Simulation summary

Crystal	Space group	observed	Theory	Single-crystal elastic constant C12 [GPa]	Single-crystal elastic constant C44 [GPa]	Highest spin magnetic moment among all atomic sites [Bohr magnetons]
Ni	-	C12 147.3 GPa (single crystal, 293 K, adiabatic), C44 124 GPa (298 K), ordered moment 0.62 μB (for Ni, neutron scattering)	DFT-PBE	157.1	130.6	0.673
Co	Fm-3m	C12 160 GPa (298 K), C44 92 GPa (298 K); Co (cubic close-packed (fcc), nanocrystalline, Fm-3m): ordered moment 1.8 μB (film, 21.6 nm, for Co, 300 K, SQUID magnetometry)	optB86b-vdW	190.2	157.7	1.588